Simulation summary

HSE06@PBE predicts that GeF₂ (space group P2₁2₁2₁) (-4.5% isotropic strain within the (100) plane) has a theoretical electronic band gap of 5.09 eV.
PET-OMat-S (machine-learned potential) gives Ge2SSe (space group R-3m) an average volume per atom of 21.4 Å^3/atom.
PET-OMat-S (machine-learned potential) predicts that InB₃N₄ (space group P-6m2) (remark: doubtful: it includes the strain energy of another functional's geometry) has a formation energy per atom of 0.79 eV per atom.
SCAN gives SnPbTi₂O₆ (space group P4mm) a theoretical electronic band gap of 1.44 eV.
HSE06@PBE gives Zn₂NBr (space group Pnma) (+2.4% isotropic strain within the (100) plane) a theoretical direct band gap of 2.846 eV. As measured, unstrained Zn2NBr (Pna21) has a band gap of 3.28 eV.
r2SCAN meta-GGA predicts that PbBi₂TiO₆ (space group R3) (+2% isotropic strain within the (0001) plane) has a directionally averaged hole effective mass (harmonic mean) of 0.828 m₀, a total energy per atom referenced to zero strain of 8.064 meV/atom and a mean in-plane normal stress in the tension-positive convention of 4.491 GPa.
PET-OMat-S (machine-learned potential) gives KLaSTe (space group R3m) a formation energy per atom of -1.69 eV per atom.
RPBE predicts that PtPdNi₂Si₄ (space group Pm) (uniaxially strained by -0.75% along [010]) has an average volume per atom of 14.1 Å^3/atom.
DFT (PBEsol) gives AuNiSe2 (space group Amm2) (at 6 GPa) a maximum distance from Se to its first-shell neighbors of 2.512 Å and a volume change of -7.873 %.
DFT (PBEsol) predicts that ordered Hf₀.₂₅Zr₀.₇₅O₂ (space group I-42m) has an ε_s of 52.3.
PBE+D3(BJ) predicts that Zn₂PCl (space group P3m1) has an a-axis lattice constant of 3.960 Å, a lattice parameter c of 6.513 Å, a crystal density of 3.701 g/cm^3, a ⟨d_NN⟩ of 2.340 Å, a shortest Cl–neighbor distance in the first coordination shell of 2.554 Å and a maximum distance from Cl to its first-shell neighbors of 2.554 Å.
PBEsol+D3(BJ) gives CaSi₂ (space group I4₁/amd) a density of states N(E) averaged over approximately E_F ± 0.2 eV of 0.250 states/eV per atom and an energy relative to the R-3m (form 1) phase of -34.38 meV/atom.
DFT (PBEsol) gives B2 TiPt (space group Pm-3m) (at a pressure of 9 GPa) an average volume per atom of 14.9 Å^3/atom. In experiments on TiPt (Pm-3m) at ambient pressure, the volume is 16.26 Å³/atom (diffraction).
DFT (PBE) gives TaCrC2 (space group P4/mmm) a c13 of 100.8 GPa, a c33 of 596.9 GPa, a c44 of 145.0 GPa and a maximum site-projected spin moment of 1.954 μ_B.
DFT (PBE) predicts that ordered In₀.₅Ga₀.₅P (space group P3m1) has an a-axis lattice constant of 4.041 Å, a lattice parameter c of 13.36 Å, a crystal density of 4.332 g/cm^3 and a ⟨d_NN⟩ of 2.450 Å.
PET-MAD-S 1.6 (machine-learned potential) gives ordered Cd₀.₅Hg₀.₅Se (space group P3m1) (-4.5% isotropic strain within the (11-20) plane) a total energy per atom referenced to zero strain of 20.50 meV/atom and a mean in-plane normal stress in the tension-positive convention of -2.255 GPa.
DFT-LDA predicts that h-BN (space group P63/mmc) (+2% uniaxial strain along [0001]) has an average volume per atom of 8.9 Å^3/atom. Measurements on unstrained BN (P63/mmc) find a volume of 9.04 Å³/atom (diffraction).
RPBE predicts that MnGa2O4 (space group Fd-3m) (remark: not the ground state) has a magnetic moment per atom of 0.71 μB per atom.
PET-OMat-S (machine-learned potential) gives MnRu₂Ge (space group Fm-3m) (remark: not the ground state; without LO-TO splitting) an ω_max(Γ) of 235 cm⁻¹.
DFT (PBEsol) predicts that LaLuO₃ (space group R-3c) has an average volume per atom of 14.5 Å^3/atom.
GFN1-xTB (tight binding) predicts that W2S3Se (space group Cm) (at 2 GPa) has an average volume per atom of 16.8 Å^3/atom.
MACE-MPA-0 (machine-learned potential) gives Ta₂NbN₃ (space group P-6) an average volume per atom of 11.4 Å^3/atom.
WC predicts that SnCuPF (space group P4/mmm) has a bulk modulus B_0 of 79 GPa.
rev-vdW-DF2 predicts that CuGaO₂ (space group Cmc2₁) (uniaxially strained by +0.8% along [001]) has a total energy per atom referenced to zero strain of 0.148 meV/atom and a uniaxial stress (+ tensile, − compressive) of 0.552 GPa.
SCAN predicts that Sn (space group Pm-3m) has an average volume per atom of 28.4 Å^3/atom. Measurements on Sn (I41/amd) find a volume of 27.05 Å³/atom (diffraction).
DFT (PBEsol) predicts that CsSrCl3 (space group Cm) (remark: doubtful) has a maximum distance from Cs to its first-shell neighbors of 4.330 Å.
MACE-MPA-0 (machine-learned potential) predicts that Ni3InBi (space group P-6m2) has a minimum optical phonon frequency ω_min at the Γ point (imaginary modes negative) of 49.77 cm⁻¹.
DFT (PBE) gives HfSiC₂ (space group P6₃mc) (-1.6% isotropic strain within the (0001) plane) a directionally averaged hole effective mass (harmonic mean) of 0.272 m₀.
DFT (PBE) gives Y2HgZrO6 (space group P21/c) an average volume per atom of 15.2 Å^3/atom.
DFT (PBEsol) gives a nanosheet of WSe₂ a conduction band minimum below the vacuum level of 3.47 eV.
DFT (PBE) predicts that PbSrSn₂O₆ (space group P4/mmm) has a theoretical direct band gap of 2.037 eV.
PET-MAD-S 1.6 (machine-learned potential) predicts that AuSbAsBr (space group R3m) has a c11 of 38.65 GPa, a c12 of 21.18 GPa, a c13 of 13.64 GPa, a c33 of 35.89 GPa and a c44 of -0.82 GPa.